Crystal; Symmetry; System; experimental value; Method; Remark; Result
NaFeVO4; Pc; -; -; r2SCAN+U; -; "maximum local magnetic moment 3.86 Bohr magnetons; J_s 0.00 T; magnetic energy difference ΔE = E_other − E_FM (lowest-energy other order) -36 meV per magnetic atom"
cubic AgBiBr6Cs2; -; -; -; r²SCAN; -; formation energy per atom -1.31 eV/atom
BeCO3; C2221; -; -; r²SCAN; -; "density 2.42 g/cc; cohesive energy E_c 5.94 eV/atom"
BaEuF6Li2; Fm-3m; -; -; r²SCAN; -; "density 5.81 g/cc; energy relative to competing phases 30 meV/atom; cohesive energy E_c 4.99 eV/atom"
Ca2O6OsRh; P21/c; -; -; r²SCAN; -; total magnetic moment per atom 0.00 μ_B/atom
InNaSe2; R-3m; -; -; HSEsol; -; formation energy per atom -0.94 eV/atom
gamma-Co2O4Si; -; element: Co; -; PBEsol+U+V; -; "average U value from linear response theory 7.39 eV; linear-response inter-site V averaged over the ligands 0.78 eV; d-state share of the valence band edge calculated with PBEsol+U+V 13 %"
C3TaU2; P63/mmc; -; -; r²SCAN; -; formation energy per atom -0.46 eV/atom
LiO6Sn2V; R-3; -; -; r2SCAN+U; -; volume 11.2 Å³/atom
BeO3Re; R-3c; -; -; r²SCAN; -; total magnetic moment per atom 0.00 μ_B/atom
NiCo2O4; P21/m; -; NiCo2O4 (spinel, Fd-3m): saturation moment per atom = 0.214 μB (0 K); r2SCAN+U; -; total magnetic moment per atom 0.00 μ_B/atom
HO3PSn; Cc; -; -; r2SCAN+rVV10; -; total magnetic moment per atom 0.00 μ_B/atom
BeSi3Y2; P6/mmm; -; -; r²SCAN; -; B_0 101 GPa
FeTe; P42/mmc; -; -; r²SCAN; -; "transport spin polarization for the optimal current direction 10 %; largest altermagnetic band splitting 0.83 eV; average altermagnetic spin splitting 0.260 eV; altermagnetic (AM) stabilisation energy ΔE = min(E_non-AM) − min(E_AM) 72.0 meV per magnetic atom"
HfLuO6Sb; P321; -; -; r2SCANh; -; "theoretical smallest direct gap 5.31 eV; density 8.35 g/cc"
Cl6Cs2NaSm; Fm-3m; -; Cl6Cs2NaSm (Fm-3m): optical gap = 4.71 eV (nanostructure, UV-vis absorption); HSE06; 4f levels left out; theoretical E_gap 6.38 eV
As2O3; Pnma; -; As2O3 (P21/c): highest zone-centre phonon = 814 cm⁻¹ (Raman); PET-MAD, harmonic (on a structure that the potential relaxed and DFT didn't); -; "minimum optical mode frequency at Γ from a machine-learning force field (MLFF, imaginary modes negative) -139 cm⁻¹; highest Γ-point phonon frequency without LO-TO splitting (machine-learning potential) 754 cm⁻¹; lowest vibrational wavenumber among modes that double the unit cell (machine-learned force field, negative when imaginary) -187 cm⁻¹; most negative phonon frequency (MLIP, 0 if no imaginary modes) -187 cm⁻¹; phonon ω_max (MLIP) 775 cm⁻¹"
Fe3K2O6; P-1; -; -; r2SCAN+U; -; formation energy per atom -1.62 eV/atom
BaCuLaS3; Pnma; -; -; r²SCAN; -; "density 5.07 g/cc; energy relative to competing phases -52 meV/atom; cohesive energy E_c 5.12 eV/atom"
KSc(SO4)2; C2/m; -; -; an optimally tuned hybrid (PBE-based); -; "offset of the lowest direct gap above the band gap, calculated with the optimally tuned hybrid 0.00 eV; short-range HFX fraction α_SR (tuned) 40.7 %; spread of the Wannier function used for tuning 3.00 Å²"
OSe2V2; I4/mmm; -; -; r2SCAN+rVV10; -; total magnetic moment per atom 0.00 μ_B/atom
UTiSi; P4/nmm; -; -; r2SCAN+rVV10; the magnetic order is undecided; total magnetic moment per atom 0.90 μ_B/atom
O6SrV2; Cmc21; no spin; -; r2SCAN+rVV10; -; B_0 94 GPa
ordered Rb0.25Li0.75Br; Pmn21; -; -; PBE; -; volume 31.1 Å³/atom